Simulation summary

Rb2Mn2O3 (I213); PBE+U; net magnetic moment μ: 0.0 μB/atom
lanthanum oxide chloride (LaOCl) (P4/nmm, tetragonal); DFT-PBE (remark: doubtful: it includes the strain energy of another functional's geometry); enthalpy of formation: -3.2 eV/atom; vs lab value: formation enthalpy -3.551 eV/atom (powder, 298 K, oxide melt drop solution calorimetry)
ordered Sn$_{0.5}$Ge$_{0.5}$S$_{2}$ (P$\bar{3}$m1, trigonal), +1.12% shear deformation between [11$\bar{2}$0] and [0001]; mBJ (remark: doubtful); average electron effective mass: 0.51 mₑ
PbSiSb2 (P3m1); DFT-r2SCAN; calculated bandgap energy: 0.0 eV
Ti$_{5}$CN$_{4}$ (I4/m, tetragonal); DFT-PBEsol; electronic density of states near the Fermi level (within about 0.2 eV): 0.382 states/eV per atom
ordered W$_{0.5}$Mo$_{0.5}$B$_{2}$ (R$\bar{3}$m, rhombohedral), under biaxial strain of +1.5% in the (10$\bar{1}$0) plane; DFT (LDA); electronic density of states near the Fermi level (within about 0.4 eV): 0.294 states/eV per atom
GaAl3N4 (P3m1); DFT-PBEsol; hole effective mass (harmonic mean over directions): 0.709 mₑ
ordered AuAl$_{0.25}$Ga$_{0.75}$O$_{2}$ (P$\bar{3}$m1, trigonal); MACE-MPA-0 (machine-learned potential); shear modulus (VRH average): 53.54 GPa; VRH Young's modulus: 142.6 GPa; elastic stiffness coefficient c$_{11}$: 202.4 GPa; elastic stiffness coefficient c$_{12}$: 88.45 GPa; elastic stiffness coefficient c$_{13}$: 88.70 GPa; elastic stiffness coefficient c$_{33}$: 376.7 GPa
Sr$_{2}$HfFeO$_{6}$ (Fm$\bar{3}$m, cubic), under biaxial strain of +1.6% in the (001) plane; DFT-PBEsol; net magnetic moment μ: 0.2 μB/atom
TaCrN$_{2}$ (P4/mmm, tetragonal), under biaxial strain of +3% in the (001) plane; DFT-PBEsol; electronic density of states near the Fermi level (within about 0.2 eV): 0.461 states/eV per atom; average band velocity magnitude at E$_{F}$: 6.025 10⁵ m/s; spin polarization near E$_{F}$: 12.34 %; largest single-site spin moment (m$_{max}$): 2.465 μB; E$_{strain}$: 33.60 meV per atom; average in-plane stress (σ$_{xx}$ + σ$_{yy}$)/2 (tensile > 0): 16.83 GPa
Hf$_{2}$Ti$_{5}$IrSi$_{8}$ (Pm, monoclinic); DFT-PBE; electronic density of states near the Fermi level (within about 0.4 eV): 0.486 states/eV per atom
Cr$_{2}$Te$_{2}$P, freestanding sheet; DFT-PBEsol (remark: not the ground state); electronic density of states near the Fermi level (within about 0.2 eV): 0.409 states/eV per atom; spin polarization near E$_{F}$: 6.82 %; largest single-site spin moment (m$_{max}$): 1.895 μB
SrPbAsI (Pmm2, orthorhombic); PET-OMat-S+D3(BJ) (machine-learned potential); volume: 46 Å³ per atom
Mo$_{3}$IrO$_{8}$ (R$\bar{3}$, rhombohedral), under biaxial strain of -2.4% in the (0001) plane; DFT-PBE; electronic density of states near the Fermi level (within about 0.4 eV): 0.368 states/eV per atom; spin polarization near E$_{F}$: 39.80 %; largest single-site spin moment (m$_{max}$): 0.863 μB; average in-plane stress (σ$_{xx}$ + σ$_{yy}$)/2 (tensile > 0): -13.59 GPa
ordered CoNi$_{3}$Si$_{1.5}$Ge$_{0.5}$ (P3m1, trigonal); PET-OMat-S (machine-learned potential); shear modulus (VRH average): 55.30 GPa; VRH Young's modulus: 152.0 GPa; elastic stiffness coefficient c$_{11}$: 316.8 GPa; elastic stiffness coefficient c$_{12}$: 220.5 GPa; elastic stiffness coefficient c$_{13}$: 112.2 GPa; elastic stiffness coefficient c$_{33}$: 310.8 GPa
TiW (Pm$\bar{3}$m, cubic), -2.4% [111] uniaxial strain; DFT-PBEsol (remark: without LO-TO splitting); maximum zone-center phonon frequency (no LO-TO splitting): 258 cm⁻¹
GeBi$_{2}$Se$_{2}$Te$_{2}$ (R$\bar{3}$m, rhombohedral); TPSS; electronic density of states near the Fermi level (within about 0.2 eV): 0.417 states/eV per atom
Hf3ZrO8 (Pmm2); DFT-PBE; calculated bandgap energy: 4.5 eV
BaFe2Al9 (P6/mmm), -1.5% biaxial strain in the (0001) plane; DFT-PBE; volume: 18 Å³ per atom
CoCu$_{4}$ (P$\bar{1}$, triclinic); EAM (force field); shear modulus (VRH average): 53.91 GPa; VRH Young's modulus: 142.2 GPa; Poisson's ratio (Voigt–Reuss–Hill average): 0.319; v$_{L}$ (polycrystal): 4.775 km/s; v$_{t}$ (polycrystal): 2.462 km/s; θ$_{D}$ from elastic constants: 361.6 K
PbCdS2 (P3m1); DFT-r2SCAN; volume: 30 Å³ per atom
AlScGaN$_{3}$ (P3m1, trigonal); PET-OMat-S (machine-learned potential); enthalpy of formation: -1.0 eV/atom
Sc$_{2}$CS (R3m, rhombohedral); PET-MAD-S 1.6 (machine-learned potential); lowest ω$_{opt}$(Γ) (< 0 if imaginary): 63.79 cm⁻¹
CsCl-type CaPd (Pm-3m); SCAN; electronic density of states near the Fermi level (within about 0.2 eV): 0.358 states/eV per atom